Compound & Symmetry & Case & Theory & Remark & Result & measured \\
\hline
Y₄Se₃SCl₄ & Fmm2, no. 42 & sheared by +1.5% between the [100] and [001] axes & r2SCAN+D3(BJ)-ATM & - & computed smallest direct gap 2.878 eV & - \\
orthorhombic barium indium oxide & - & ε_[100] = +2.4%, uniaxial & DFT (PBEsol) & doubtful & mean electronic relative permittivity 4.688; long-wavelength refractive index (mean over directions) 2.165 & - \\
molybdenum mononitride & P6₃/mmc, no. 194 & (112̄0) in-plane biaxial strain of -2.4% & SevenNet-0 (machine-learned potential) & - & volume 10 Å³/atom & unstrained MoN (P63mc): volume = 10.01 Å³/atom (diffraction) \\
Ba₂SiF₈ & C2/m, no. 12 & - & r2SCAN meta-GGA & - & static dielectric constant 6 & - \\
Pt4Pd3Al & I4/mmm & - & r2SCAN meta-GGA & - & volume 15 Å³/atom & - \\
wolframite-type gallium orthotantalate & P2/c, no. 13 & - & OFR2 & - & formation energy -2.5 eV/atom & - \\
KHCl₂ & I4/mcm, no. 140 & fixed KHBr₂ cell & r2SCAN meta-GGA & - & mean distance to the nearest neighbour 2.043 Å; mean distance from the Cl site to its first shell of neighbours 1.567 Å & - \\
Li₂ClI & I4̄2d, no. 122 & (001) in-plane biaxial strain of +1.5% & DFT (PBEsol) & - & static dielectric constant 5 & - \\
In4Al2N5Sb & P3m1 & - & optB88-vdW & doubtful & density of states within about 0.4 eV of the Fermi level 0.136 states/eV per atom & - \\
RuAl₂ & I4/mmm, no. 139 & - & HSE06 hybrid DFT & - & volume 14 Å³/atom & - \\
Hf2Si & I4/mcm & - & DFT (PBEsol) & - & lowest optical phonon at the zone centre (negative if imaginary) 108.9 cm⁻¹ & - \\
Ca2RhNiGe2 & P-4m2 & - & MS-B86bl & doubtful: it relaxed to a cell whose proportions differ from the given one's by over 8% & volume 20 Å³/atom & - \\